PBEsol predicts that Pu2Rh2In [P4/mbm] has a formation energy of -0.59 eV/atom.
SevenNet-0 (machine-learned potential) gives CrMn2Ga [P4/mmm] (remark: doubtful: it relaxed to a cell whose proportions differ from the given one's by over 8%; without LO-TO splitting) a highest zone-center phonon frequency of 271 cm-1.
r2SCAN predicts that Ga substituting for Al (next to 4 Al and 12 Fe) in ScFe8Al3 [P3m1] (1 in 9) has a density of states within about 0.4 eV of the Fermi level of 0.663 states/eV per atom, a spin polarisation near the Fermi level of -31.38 %, a net spin moment of the cell of 54.77 μB and a largest spin moment on one atom of 2.570 μB.
PET-OMat-S (machine-learned potential) gives CuCoTiSe4 [Imma] a bulk modulus of 82 GPa.
HSE06 gives Cd-site vanadium (site 3 of 4) in Cd2MgSTe2 [No. 8] (substitution level 1/12) a lattice constant a of 16.36 Å, a lattice constant b of 4.443 Å, a lattice constant c of 10.61 Å, a mean distance from the doped site to its 4 nearest neighbours of 2.741 Å and a change in volume per atom of -0.460 %.
HSE06 gives strontium hafnium oxide (Sr2Hf3O8) [No. 12] a calculated widest gap near the Fermi level of 5.954 eV and a calculated gap between filled and empty levels of 5.954 eV.
PBEsol predicts that the Sc-Hf-Ag compound ScHfAg [No. 62] has a calculated band gap of 0.00 eV.
TASK predicts that neutral B_{i} in vanadium aluminum selenide (V4AlSe8) [No. 216] (periodic cell with 26 atoms) has a density of states within about 0.4 eV of the Fermi level of 0.340 states/eV per atom, a spin polarisation near the Fermi level of 99.16 %, a net spin moment of the cell of 17 μB and a largest spin moment on one atom of 2.376 μB.
r²SCAN+D3(BJ) gives pentavanadium octasulfide [No. 12] a density of states within about 0.4 eV of the Fermi level of 0.428 states/eV per atom, a spin polarisation near the Fermi level of 69.71 % and a largest spin moment on one atom of 1.929 μB. In the lab, it shows an ordered moment of 1.5 μB (for V, neutron diffraction).
r2SCAN predicts that ordered Mg0.5Zn0.5Pb2Sn2Te5 [No. 6] (remark: doubtful: it includes the strain energy of another functional's geometry) has a formation energy of -0.40 eV/atom.
r²SCAN+rVV10 gives Hg_{Au} in Hf-Pt-Au compound Hf4Pt3Au [No. 6] (substitution level 1/4) a substitution energy of 1.09 eV.
HSE06 gives neutral V_{Pt} in Fe-Pt-Ni compound FePtNi2 [No. 139] (32-site supercell, all Δμ = 0 relative to the elemental phases) (remark: doubtful: it includes the strain energy of another functional's geometry) a formation energy of 2.07 eV.
BLYP+D3 gives a (0 1 0)-oriented CdK2SbH surface [No. 11] (9.6 Å slab) (remark: doubtful: it includes the strain energy of another functional's geometry) a surface energy of 0.46 J/m2.
PBEsol+SOC predicts that a (10-10)-oriented surface of Ti-Fe-Al compound Ti2FeAl3 [No. 194] (4.4 Å slab) has a work function of 3.89 eV.
r2SCAN predicts that κ-Co3AlC [Pm-3m] has a density of states within about 0.4 eV of the Fermi level of 0.680 states/eV per atom.
PBEsol gives sodium vanadium bromide (Na3VBr6) [No. 5] a bulk modulus of 11 GPa.
r²SCAN+rVV10 gives Sc3Co2In4 [P-6] a density of states within about 0.4 eV of the Fermi level of 0.523 states/eV per atom, a spin polarisation near the Fermi level of -18.24 % and a largest spin moment on one atom of 0.948 μB.
r2SCAN gives Te_{Sb} in GaRbSbH [No. 156] (substitution level 1/9) a lattice constant a of 4.451 Å, a lattice constant c of 6.216 Å, a mean distance from the doped site to its 3 nearest neighbours of 2.796 Å and a change in volume per atom of 1.199 %.
rVV10 gives a sheet of As2S2Se [P21/c] (2 layers) a cleavage energy of 0.42 J/m2.
HSE06 predicts that a (10-10)-oriented surface of V-Ru compound V2Ru [No. 164] (10.9 Å slab) has a density of states within about 0.2 eV of the Fermi level of 0.548 states/eV per atom.
r2SCAN gives a (1 1 0)-oriented surface of La-Y-Pd-Cu compound LaYPdCu [No. 216] (10.0 Å slab) a work function of 2.84 eV.
HISS predicts that S_{Se} in NiAg2Ba2O2Se2 [No. 139] (substitution level 1/8) (remark: doubtful: the cells may be in different spin or electronic states, so their differences needn't come from the stated change) has a net spin moment of the cell of 6 μB.
MACE-MPA-0 (machine-learned potential) gives BaIrGaO6 [P312] a lowest optical phonon at the zone centre (negative if imaginary) of 67.52 cm⁻¹.
LDA gives the (100) surface of Sr2Au2Al [Fdd2] (10.8 Å film) (remark: doubtful: it includes the strain energy of another functional's geometry) a surface energy of 1.01 J/m2.